Formula & Symmetry & Method & Cell volume per atom [Å3/atom] & measured \\
\hline
CoTa$_2$O$_7$ & P$\bar{1}$ & r²SCAN+U+rVV10 & 10.7 & - \\
CoCu2GeAs3 & C2/m & r²SCAN+rVV10 & 15.6 & - \\
Zr$_6$Nb$_3$C$_2$N$_7$ & P$\bar{6}$m2 & r²SCAN & 11.8 & - \\
Tl2NiGeO5 & P1 & r²SCAN+U & 14.3 & - \\
SrTi$_2$H$_6$ & Pnma & r²SCAN & 9.6 & - \\
Ti$_2$FeCoSi & Imm2 & r²SCAN & 13.6 & - \\
Ni$_2$MoSe$_5$ & C2/m & r²SCAN+rVV10 & 18.6 & - \\
AgGa$_2$As & Pmm2 & r²SCAN+rVV10 & 20.0 & - \\
RuIrO$_5$ & Cc & r²SCAN+rVV10 & 10.4 & - \\
SrMn$_2$Ge & C2/m & r²SCAN & 21.9 & - \\
SiBI7 & R3 & r²SCAN & 45.8 & - \\
ZnB4Sb3 & Cmcm & r²SCAN+rVV10 & 16.4 & - \\
Nb$_7$C$_2$ & C2/m & r²SCAN & 15.4 & - \\
La$_3$ScAs$_4$ & R$\bar{3}$m & r²SCAN+rVV10 & 27.0 & - \\
LaYMgO$_4$ & P4/nmm & r²SCAN & 13.1 & - \\
Mn$_3$PtSb$_2$ & I$\bar{4}$2d & r²SCAN & 19.8 & - \\
BiNi2TiO6 & R-3 & r²SCAN+U+rVV10 & 11.7 & - \\
NiPdAu$_3$ & Cm & PBEsol & 15.2 & - \\
Ti$_2$Au$_5$As$_2$ & Cmcm & r²SCAN+rVV10 & 17.4 & - \\
ScAuSn4 & R3m & PBEsol & 28.5 & - \\
WReN2 & P-3m1 & r²SCAN & 10.3 & - \\
Bi$_2$MnHfS$_6$ & Pmn2$_1$ & r²SCAN+rVV10 & 22.9 & - \\
Ag$_3$VO$_4$ (silver orthovanadate) & Cc & HSEsol & 14.7 & Ag3VO4 (C2/c): volume 14.58 Å³/atom (100 K, diffraction) \\
Mn3MoO6 & R3 & HSE06 & 11.4 & - \\